Task: estimate the HSE06 result for BeB2C2 [Pmmn].
Answer: calculated direct gap Eg^dir 1.68 eV

Task: estimate the r2SCAN+rVV10 result for a (31-2)-oriented surface of NO2F (nitryl fluoride) [Cc].
Answer: surface energy σ 0.15 J m⁻²

Task: estimate the HSE06 result for ZnAl2GeN4 [I-42m].
Answer: mean atomic volume 10.8 Å3/atom

Q: What does r²SCAN give for Mg3Ta4ReAu4 [P4/mmm]?
A: The crystallographic density Dx is 14.03 g/cm³, the decomposition energy (negative if stable) is 71 meV atom⁻¹, the cohesive energy (E_coh) is 5.22 eV per atom and the density of states at the Fermi level is 0.47 per eV per atom.

Q: What does r2SCAN+U+rVV10 give for Pb2CdMn2Se3Br4 [C2/m]?
A: The magnetization M is 0.00 μB/atom.

Task: estimate the r²SCAN result for WNiB2 [C2/m].
Answer: mean atomic volume 9.2 Å3/atom

Q: What does r²SCAN give for Ti3TaN4 (01-15) [R-3m]?
A: The workfunction is 3.41 eV.

Task: estimate the Meep, on r2SCAN result for TiTaPt4Zn2 [P4/mmm].
Answer: image contrast of the mask's dense lines 94.1 % and mask ΔBF between two pitches 7.5 nm

Q: What does r2SCAN+rVV10 give for the (11-23) surface of ScRhO3 [R3c] (remark: may be polar)?
A: The surface energy σ is 2.12 J m⁻².

Task: estimate the r²SCAN result for HoAlB4 [Cmmm].
Answer: r2SCAN electron-phonon resistivity at 300 K in the lowest-resistivity direction 6.20 uOhm cm, ratio of the largest to the smallest principal resistivity calculated with r2SCAN 3.20, r2SCAN electron-phonon resistivity at 77 K in the Ziman approximation 0.65 uOhm cm, temperature coefficient of the phonon-limited resistivity at 300 K 0.536 % per K, electron transport lifetime τtr at 300 K (Drude model, r2SCAN) 23.9 fs and unscreened plasma frequency ωp from the r²SCAN functional 4.34 eV

Task: estimate the r2SCAN+DMFT at 600 K with U = 8 eV, paramagnetic result for scheelite-type RbOsO4 (u: 8.0, double counting: following, kelvin: 600).
Answer: max. long-lived local moment mz (DMFT, PM phase) 0.65 Bohr magnetons

Q: What does r²SCAN give for ZnGa3SnN5 [P21] (temperature: 300)?
A: The lattice thermal conductivity along the most conductive direction at 300 K (BTE, r2SCAN) is 69.69 W/(m·K), the average lattice thermal conductivity κL at 300 K without isotope scattering (Boltzmann transport equation, r2SCAN) is 69.41 W/(m·K), the four-phonon contribution to the total scattering rate of heat-carrying phonons at 300 K (BTE, r2SCAN) is 3.6 %, the phonon mean free path at 50% cumulative lattice thermal conductivity at 300 K (BTE, r2SCAN) is 491.2 nm, the lattice thermal conductivity along the a axis at 300 K from the Boltzmann transport equation with r2SCAN is 66.90 W/(m·K) and the κL along b at 300 K (r2SCAN, phonon BTE) is 69.69 W/(m·K).

Task: estimate the r²SCAN result for Tb3YN2 [P63/mmc] (remark: 4f levels left out).
Answer: calculated E_gap 0.00 eV

Task: estimate the r²SCAN result for VMnRuSi [F-43m].
Answer: crystallographic density Dx 8.16 g/cm³, cohesive energy (E_coh) 5.26 eV per atom and density of states at the Fermi level 0.159 per eV per atom

Q: What does RPBE give for MnPd2 [Immm] (compare: structure)?
A: The bandgap computed using the RPBE functional is 0.00 eV.

Task: estimate the r²SCAN result for MgSi8C8 [R-3m].
Answer: E_f -0.25 eV per atom

Q: What does optB88-vdW give for Hf2WTe2 [I4/mmm]?
A: The crystallographic density Dx is 11.17 g/cm³, the decomposition energy (negative if stable) is 141 meV atom⁻¹ and the density of states at the Fermi level is 0.54 per eV per atom.

Q: What does r2SCAN+rVV10 give for Lu2O2Se (lutetium oxyselenide) [P63/mmc]?
A: The modulus of rigidity is 72 GPa and the Young's modulus is 183 GPa.

Task: estimate the r²SCAN result for MnBeB3 [P2/m] (remark: the magnetic order is undecided).
Answer: largest local moment 0.14 Bohr magnetons, magnetisation μ0M 0.01 T, spin polarization ratio at the Fermi energy (absolute value) 11 % and E(lowest non-FM order) − E(FM) 1 meV per magnetic atom

Q: What does r²SCAN give for BiScCl6 [P-31c]?
A: The mean atomic volume is 30.6 Å3/atom.

Q: What does HSE06 give for Ba3Tb4O9 [P21] (remark: 4f levels left out)?
A: The calculated E_gap is 4.68 eV.

Task: estimate the r2SCAN+rVV10 result for ZnBeSe2 [P-4m2] (temperature: 300, grain: 20).
Answer: c-axis κ_lat at 300 K from first-principles Boltzmann transport (r²SCAN) 19.05 W/(m·K)

Q: What does r2SCAN+rVV10 give for InGaS2 [R3m]?
A: The K0 is 33 GPa.

Q: What does HSE06 give for HgB2Se2 [P-3m1]?
A: The calculated E_gap is 0.69 eV.

Task: estimate the r²SCAN result for Cu3Ge15O26 [P1].
Answer: ωp,mid/ωp,max (principal values) 0.72, fraction of incident solar radiation absorbed by a flat surface 75 %, visible light transmittance of a film 200 nm thick 2 %, negative of the ratio of the real to the imaginary part of the permittivity at 555 nm 0.00, reflectance at 555 nm 21 % and ΔR between polarizations at 555 nm 8 points

Task: estimate the r2SCAN+rVV10 result for PtAsSe [P213].
Answer: mean atomic volume 19.1 Å3/atom

Q: What does PBEsol, with independent particles give for alpha-tungsten monoboride (gap: HSE06, wavelength: 365, period: 100, width: 30, height: 150)?
A: The refractive index n of the film at 365 nm is 2.40 and the film extinction coefficient at 365 nm is 2.62.

Task: estimate the r²SCAN result for Ti2MoC3 (001) [Immm].
Answer: surface energy σ 1.59 J m⁻²

Q: What does DD-RSH-CAM with spin-orbit coupling give for Ti3NbB3O13 [R3]?
A: The calculated minimum direct energy gap less the fundamental gap with the dielectric-dependent range-separated hybrid DD-RSH-CAM is 0.06 eV.

Task: estimate the PBEsol result for NaBa4Be2Zr2B6O18Cl3 [P42nm].
Answer: magnetization M 0.00 μB/atom

Q: What does r2SCANh give for bixbyite In2O3 [Ia-3] (remark: without LO-TO splitting)?
A: The highest Γ-point phonon frequency is 633 cm^-1.
Experiment gives In2O3 (Ia-3) a highest zone-centre phonon of 636 cm⁻¹ (at 10 K, by Raman spectroscopy, on a single crystal).

Q: What does r²SCAN give for In3PS4 [I-43m]?
A: The E_f is -0.32 eV per atom.